Computed values

SevenNet-0+D3(BJ) (machine-learned potential) gives orthorhombic indium phosphate (InPO₄) (C222₁) a Debye temperature ΘD from the average sound velocity of 211.4 K.
PBEsol predicts that cubic AlGaCuNi (F-43m) has a volume per atom of 12.3 Å³ per atom.
HISS gives trigonal W₅Ta₄ (P-3m1) a theoretical bandgap of 0.00 eV.
GFN1-xTB (tight binding) predicts that trigonal ordered In₀.₂₅Ga₀.₇₅P (P3m1) (remark: without LO-TO splitting) has a maximum zone-center phonon frequency (no LO-TO splitting) of 364 cm-1.
HSE06 gives cubic IrVGe (F-43m) a volume per atom of 16.1 Å³ per atom.
HSE06 predicts that Ag2CoSnS4 (I-42m) (+1.6% biaxial strain in the (100) plane, other dimensions held) has a maximum phonon frequency at Γ (simulation cell) of 350.0 cm-1, a highest spin magnetic moment among all atomic sites of 2.614 μB, an E(ε) − E(0) of 4.373 meV per atom and a direction-averaged in-plane stress σip (positive for tension) of 1.835 GPa.
r2SCAN gives monoclinic MgCa₂TeS₂ (C2/c) an ε∞ (isotropic average) of 5.274 and a static refractive index n(0) averaged over directions of 2.296.
As measured, CBrN (Pmmn) at ambient pressure has a highest zone-centre phonon of 2190 cm⁻¹ (polycrystal, 78 K, Raman). PET-OMat-S+D3(BJ) (machine-learned potential) predicts that orthorhombic CBrN (Pmmn) (P = 8 GPa) (remark: without LO-TO splitting) has a maximum zone-center phonon frequency (no LO-TO splitting) of 2241 cm-1.
HSE12s gives orthorhombic In₃IrLa₄ (Pmm2) a volume per atom of 30.7 Å³ per atom.
r2SCAN predicts that monoclinic Mg₆S₅ (C2/m) has an electron effective mass m* of 0.31 m₀.
PBEsol predicts that TaCrMn (Imma) has a bulk modulus K of 255 GPa.
In experiments on InAsO4 (phase not stated), the formation enthalpy is -1.69 eV/atom (298 K). PBEsol gives orthorhombic indium arsenate (InAsO₄) (Cmmm) a formation enthalpy of -1.37 eV/atom.
PBEsol+DMFT gives orthorhombic RuGe₂ (Pnnm) (at the lattice parameters of PtGe₂) a long-time d-shell moment in the paramagnet (maximum over sites) of 0.000 μB, a largest unscreened (instantaneous) d-shell local moment of 1.409 μB and a QP mass enhancement of 1.025.
As measured, CdN6 (Pbca) has a formation enthalpy of 107.8 kcal/mol (298 K). HSE06 gives CdN6 (C2) a formation enthalpy of 0.57 eV/atom.
vdW-DF2 predicts that trigonal AlGa₅N₂Sb₄ (P3m1) has a N(E) within ~0.4 eV of EF of 0.160 states/eV per atom.
sX-LDA gives trigonal ordered In₀.₅Al₀.₅Sb (P3m1) a theoretical bandgap of 0.89 eV.